DFT results

AuGeSc in No. 216 by DFT-HSE06 -> calculated least direct gap 1.27 eV, calculated band gap with spin-orbit coupling 0.34 eV
AlBr6CuNi in No. 146 by DFT-HSE06 -> calculated least direct gap 3.17 eV, calculated band gap with spin-orbit coupling 2.93 eV
CuHgP5Si3 in No. 5 by DFT-HSE06 -> calculated least direct gap 1.28 eV, calculated band gap with spin-orbit coupling 1.19 eV, density 4.36 g/cm³, energy above competing phases 16 meV/atom
Hf4AsN4Te in P-1 by HSEsol -> calculated least direct gap 1.73 eV, calculated band gap with spin-orbit coupling 1.59 eV, density 9.18 g/cm³, energy above competing phases 21 meV/atom
Al3MgN5Sn in No. 20 by DFT-HSE06 -> calculated least direct gap 3.61 eV
Na12Nb4O17 in No. 1 by DFT-HSE06 -> calculated least direct gap 4.94 eV, density 3.80 g/cm³
KVO3 in P4mm by DFT-HSE06 -> calculated least direct gap 2.20 eV; vs measured: KVO3 (Pbcm): band gap = 3.1 eV (powder, 295 K, diffuse reflectance)
MgCdSn2As4 in I-4 by HSEsol -> calculated least direct gap 0.82 eV, density 5.14 g/cm³, energy above competing phases 0 meV/atom
CaS2Zn in No. 33 by DFT-HSE06 -> calculated least direct gap 3.91 eV
TaBO4 in I41/amd by r2SCANh -> calculated least direct gap 5.02 eV, density 8.06 g/cm³, energy above competing phases -75 meV/atom; vs measured: density = 7.86 g/cm³ (behierite)
O4PdZn2 in No. 91 by DFT-HSE06 -> calculated least direct gap 3.19 eV, density 6.54 g/cm³
GaWO3(OH)3 in P63 by DFT-HSE06 -> calculated least direct gap 5.03 eV
Cu2O2Sr in No. 12 by DFT-HSE06 -> calculated least direct gap 2.65 eV, calculated band gap with spin-orbit coupling 2.26 eV; vs measured: Cu2O2Sr (I41/amd): band gap = 3.34 eV (polycrystal, spectroscopic ellipsometry), band gap = 3.2 eV (p-type)
Ba2O6SrTe in No. 87 by DFT-HSE06 -> calculated least direct gap 5.49 eV
GaN in P6cc by DFT-HSE06 -> calculated least direct gap 3.04 eV, calculated band gap with spin-orbit coupling 3.04 eV, density 4.94 g/cm³, energy above competing phases 194 meV/atom; vs measured: GaN (P63mc): band gap = 3.39 eV (bulk); GaN (hexagonal, P63mc): band gap = 3.4 eV; GaN (wurtzite, P63mc): density = 6.15 g/cm³ (300 K)
Er2SrTe4 in No. 10 by DFT-HSE06 (remark: 4f levels left out) -> calculated least direct gap 1.27 eV, calculated band gap with spin-orbit coupling 0.99 eV
F16Ge2HfMoO2Te3 in No. 5 by DFT-HSE06 -> calculated least direct gap 2.77 eV
Bi2Mg6O9 in P-3 by DFT-HSE06 -> calculated least direct gap 4.12 eV
K2PaCl6 in P21/c by DFT-HSE06 -> calculated least direct gap 3.45 eV, calculated band gap with spin-orbit coupling 3.21 eV
Li2HgAl2S5 in Cm by DFT-HSE06 -> calculated least direct gap 3.38 eV
AsAuNa2 in No. 63 by DFT-HSE06 -> calculated least direct gap 0.81 eV, calculated band gap with spin-orbit coupling 0.68 eV
MgO3Zn2 in No. 71 by DFT-HSE06 -> calculated least direct gap 4.31 eV; vs measured: MgO3Zn2 (alloy, P63mc): band gap = 3.99 eV (film, optical transmission)
GeO7Zr3 in No. 15 by r2SCANh -> calculated least direct gap 3.52 eV, calculated band gap with spin-orbit coupling 3.43 eV, density 5.48 g/cm³, energy above competing phases 48 meV/atom
CsK3Li4Ba2Ni2As4S4 in Pmmn by r2SCANh -> calculated least direct gap 1.05 eV, calculated band gap with spin-orbit coupling 1.03 eV, density 3.83 g/cm³, energy above competing phases 48 meV/atom
Ga4In10Se21 in No. 159 by DFT-HSE06 -> calculated least direct gap 1.40 eV
BiCsHf2S6 in No. 62 by DFT-HSE06 -> calculated least direct gap 1.94 eV
Al2BiFO5Pb in No. 83 by DFT-HSE06 -> calculated least direct gap 3.01 eV
MgSc2Se4 (magnesium scandium selenide) in No. 14 by DFT-HSE06 -> calculated least direct gap 2.14 eV; vs measured: MgSc2Se4 (Fd-3m): band gap = 2.3 eV (powder, optical absorption)
Au2In2SeF6 in Fd-3m by DFT-HSE06 -> calculated least direct gap 1.79 eV, calculated band gap with spin-orbit coupling 1.56 eV
AsCaMg2P in No. 13 by DFT-HSE06 -> calculated least direct gap 1.99 eV
BaSiO3 (barium metasilicate) in No. 194 by DFT-HSE06 -> calculated least direct gap 6.98 eV, calculated band gap with spin-orbit coupling 6.73 eV
F7HfNi in No. 13 by DFT-HSE06 -> calculated least direct gap 3.26 eV, calculated band gap with spin-orbit coupling 3.21 eV